First-principles data

## Cs2PbCl6 in Fm-3m, -1.2% biaxial strain in the (001) plane
HSE results
computed minimum vertical band gap: 2.464 eV

## InTe in Fm-3m
GGA-PBEsol results
DOS near EF (about ±0.2 eV): 0.452 states/eV per atom
mean Fermi velocity ⟨vF⟩: 10.26 10⁵ m/s
unscreened plasma energy averaged over polarisation directions: 6.888 eV
(ρλ)_avg over directions: 11.61 10⁻¹⁶ Ω m²

## Sm-type Li, +1.12% shear strain between [11-20] and [0001]
DFT-LDA results
DOS near EF (about ±0.2 eV): 0.488 states/eV per atom
mean Fermi velocity ⟨vF⟩: 7.611 10⁵ m/s
unscreened plasma energy averaged over polarisation directions: 6.636 eV
(ρλ)_avg over directions: 9.189 10⁻¹⁶ Ω m²
energy difference ΔE with respect to the unstrained lattice: 0.056 meV/atom
shear component of the stress tensor: 0.076 GPa
experimental value: unstrained Li (Im-3m): plasma energy = 6.4 eV (Drude fit to optical data)

## Al3PAs2 in P3m1
GGA-PBEsol results
remark: without LO-TO splitting
ω_max(Γ): 426 1/cm